When AlScGaIn3N6 (Cm, #8) is calculated with r2SCAN meta-GGA, the volume is 13.8 Å³ per atom.
When the Al2Ga2GeO8(001) surface (C2/m, #12) (7.6 Å thick film) is calculated with DFT-LDA, the ionization potential is 7.01 eV.
Experiment gives In0.5Ga0.5N (alloy, wurtzite, P63mc) a band gap of 1.75 eV (film, 295 K, optical absorption). We ran DFT (PBE) on the ordered In0.5Ga0.5N(11-20) surface (R3m, #160) (10.1 Å thick film) and found that its theoretical smallest direct gap is 0.797 eV.
We ran r2SCAN meta-GGA on TiMoTe4 (P-6m2) and found that its density of states within about 0.4 eV of the Fermi level is 0.328 states/eV per atom.